Simulation summary

Compound	Space group	observed	Theory	Cell volume per atom [Å³/atom]
Sn2GeS2Se4	C2/m, #12	-	r²SCAN+D3(BJ)	24.0
Ti3MoAl2	Cmmm	-	PET-OMat-S (machine-learned potential)	16.2
γ-cesium lead iodide	Pnma, #62	volume = 44.39 Å³/atom (293 K, diffraction)	PET-MAD-S 1.6 (machine-learned potential)	46.1
V2MoFe	Pmma	-	PET-OMat-S (machine-learned potential)	13.3
AgCdPS4	C2, #5	-	DFT (PBEsol)	23.4
Mg2CdO3	Cc, #9	-	hybrid DFT (HSE06)	13.1
Rb2ScAlF4Cl4	I4/mmm, #139	-	HSE03	21.3
V3MoN4	P-6m2, #187	-	DFT (PBEsol)	8.8
SrPo	Fm-3m	volume = 39.23 Å³/atom (diffraction)	DFT (r2SCAN)	40.3
ScSbS3	P21/m	-	r²SCAN+D3(BJ)	23.1
CaTi2N3	Immm, #71	-	PET-OMat-S (machine-learned potential)	12.1
Ti2GaGe3	Pm	-	DFT (r2SCAN)	15.9
Sc5AsSe4	Immm	-	DFT (PBEsol)	19.7
Y2Pt6Si	C2/m, #12	-	DFT (r2SCAN)	17.7
TaNb2Mo3	Cmmm, #65	-	PET-OMat-S (machine-learned potential)	16.9
Ca3Pt3Ni2PdGe6	F222, #22	-	DFT (r2SCAN)	18.0
Hf2Zr2SO5	P1, #1	-	DFT (r2SCAN)	14.0
2H-tungsten disulfide	P6_3/mmc, #194	volume = 17.68 Å³/atom (diffraction)	PET-OMAD-S+D3(BJ) (machine-learned potential)	16.5
Ba3Mg2Zn	P4/mmm, #123	-	DFT (r2SCAN)	39.0
Pt2In3	P-3m1	-	MACE-MPA-0 (machine-learned potential)	20.7
Mg2ZnBN3	I4/mmm, #139	-	DFT (PBEsol)	10.5
LaAgAl4Ge2	R-3m	-	DFT (PBEsol)	20.5
Ba3Au4	Immm, #71	-	DFT (r2SCAN)	31.8
Lu5ScIrO12	P1, #1	-	MACE-MPA-0+D3(BJ) (machine-learned potential)	12.4